First-principles data

compound	symmetry	case	observed	method	result
AsS$_{2}$	No. 12	-	-	DD-PBE0	theoretical band gap 1.5 eV
Zr$_{2}$InAs	No. 160	-	-	PET-OMAD-S (machine-learned potential)	shear modulus (VRH average) 43.18 GPa; modulus of elasticity (Hill average) 112.6 GPa; elastic modulus C$_{11}$ 131.1 GPa; elastic modulus C$_{12}$ 65.25 GPa; elastic modulus C$_{13}$ 79.57 GPa; elastic modulus C$_{33}$ 155.7 GPa
Sr$_{2}$Ta$_{2}$O$_{7}$ (strontium pyrotantalate)	No. 63	at 10 GPa	Sr2Ta2O7 (Cmcm) at ambient pressure: band gap 4.6 eV	DFT (PBEsol)	theoretical band gap 2.9 eV
NiAgIn	No. 216	-	-	TM	average DOS within approximately ±0.2 eV of the Fermi level 0.531 states/eV per atom; mean carrier speed at the Fermi energy 7.443 10⁵ m/s